First-principles data

compound, symmetry, theory, result, experimental value
ScOs2B3, Cmcm, r2SCAN meta-GGA, net spin moment 0.00 μB per atom, -
Ni3SiAs5, Pmn21, r2SCAN meta-GGA, mismatch between the occupied Ni d states and those of Cu 0.19 eV, -
Sr2La6O11, C2/m, r2SCAN meta-GGA, density 5.90 g/cm3; cohesion energy 6.55 eV per atom, -
V5F12, P3, r²SCAN+U, net spin moment 0.41 μB per atom, -
zinc-blende beryllium polonide, -, HSE06 hybrid DFT, calculated direct gap E_g^dir 2.52 eV, -
hexagonal CsNiF3, P63/mmc, DFT (PBE), V/N 18.7 A^3/atom, volume = 17.60 Å³/atom (diffraction)
Ti2VC2, Fddd, r2SCAN meta-GGA, calculated VBM–CBM gap 0.00 eV, -
Ni5O4(AsO4)2, C2, r²SCAN+U, density 5.22 g/cm3, -
BiAsI4Cl2, P-1, r²SCAN+D4, ΔH_f -0.56 eV per atom, -
OsReCl6, P-31m, r²SCAN+rVV10, density 5.27 g/cm3; energy relative to the most stable decomposition products 129 meV/atom; cohesion energy 3.70 eV per atom; density of states at the Fermi energy 0.28 per eV per atom, -
Ca2La3Mn3O12, P1, r²SCAN+U, net spin moment 0.50 μB per atom, -
MgCuP, Pnma, r2SCAN meta-GGA, density 4.48 g/cm3; energy relative to the most stable decomposition products -15 meV/atom; cohesion energy 3.51 eV per atom, -